Calculated properties

| Formula | Space group | System | Functional | Result | experiment |
|---|---|---|---|---|---|
| defect chalcopyrite MnGa2S4 | - | - | HSE06 | lattice constant a 5.511 Å; lattice constant c 10.28 Å; density 3.432 g/cm³ | a = 5.46 Å (single crystal, X-ray diffraction); MnGa2S4 (α, C2/c): density 3.6 g/cm³ (X-ray density) |
| Na3AlAs2 | Ibam | - | r²SCAN | lattice constant a 6.899 Å; lattice constant b 13.60 Å; lattice constant c 6.159 Å; density 2.826 g/cm³; mean distance to the nearest neighbour 2.717 Å; mean distance from As to its 2 nearest neighbours 2.510 Å | a = 13.604, b = 6.895, c = 6.227 Å (on the paper's own axes), density 2.8 g/cm³ (orthorhombic, calculated from lattice parameters, X-ray) |
| chalcopyrite AgInTe2 | - | - | r²SCAN | lattice constant a 6.519 Å; lattice constant c 12.84 Å; density 5.819 g/cm³; mean distance to the nearest neighbour 2.803 Å; mean distance from Te to its 4 nearest neighbours 2.808 Å | a = 6.46 Å, density 6.12 g/cm³ (chalcopyrite, X-ray) |
| cubic Ta3NbCo4Ge4 | P-43m, #215 | - | HSE06 | lattice constant a 5.644 Å; density 10.73 g/cm³; mean distance to the nearest neighbour 2.443 Å; shortest distance from Ta to its first shell of neighbours 2.444 Å; longest distance from Ta to its first shell of neighbours 2.444 Å | - |
| Al2NP | Pmc21 | at 12 GPa | r²SCAN | lattice constant a 3.380 Å; lattice constant b 5.887 Å; lattice constant c 5.474 Å; density 3.017 g/cm³; mean distance to the nearest neighbour 1.976 Å; shortest distance from Al to its first shell of neighbours 1.867 Å | - |
| tetragonal MgZn2O3 | I4/mmm, #139 | +0.75% isotropic strain within the (001) plane | r²SCAN | lattice constant a 3.031 Å; lattice constant c 12.65 Å; density 5.801 g/cm³; mean distance to the nearest neighbour 2.104 Å; shortest distance from Zn to its first shell of neighbours 2.117 Å; longest distance from Zn to its first shell of neighbours 2.143 Å | - |
| tetragonal La6Sn3O2 | I4/mmm, #139 | - | r²SCAN | lattice constant a 4.926 Å; lattice constant c 26.54 Å; density 6.300 g/cm³; mean distance to the nearest neighbour 2.723 Å | - |
| fcc Pt | - | [111] axis strained uniaxially by +2% | r²SCAN | lattice constant a 3.947 Å; density 21.08 g/cm³; mean distance to the nearest neighbour 2.765 Å; shortest distance from Pt to its first shell of neighbours 2.765 Å; longest distance from Pt to its first shell of neighbours 2.817 Å; mean transverse strain -0.739 % | unstrained Pt (fcc, Fm-3m): a = 3.916 Å; unstrained Pt (native platinum, Fm-3m): density 21.45 g/cm³ |
| cubic ordered Sc0.75Al0.25N | Pm-3m, #221 | at a pressure of 2 GPa | HSE06 | lattice constant a 4.398 Å; density 4.254 g/cm³; mean distance to the nearest neighbour 2.199 Å; shortest distance from N to its first shell of neighbours 2.199 Å; longest distance from N to its first shell of neighbours 2.199 Å; change in volume -0.876 % | - |
| CuAu-I-type MnPd | - | - | r²SCAN | lattice constant a 3.189 Å; lattice constant c 2.952 Å; density 8.926 g/cm³; mean distance to the nearest neighbour 2.695 Å; shortest distance from Mn to its first shell of neighbours 2.695 Å; longest distance from Mn to its first shell of neighbours 3.189 Å | a = 2.877, c = 3.585 Å (diffraction) |
| trigonal CsAgPbF6 | P312, #149 | - | r²SCAN | lattice constant a 6.154 Å; lattice constant c 6.184 Å; density 4.602 g/cm³; mean distance to the nearest neighbour 2.227 Å | - |
| orthorhombic MoRu7 | Cmm2, #35 | - | r²SCAN | lattice constant a 5.440 Å; lattice constant b 8.576 Å; lattice constant c 4.711 Å; density 12.14 g/cm³; mean distance to the nearest neighbour 2.647 Å | - |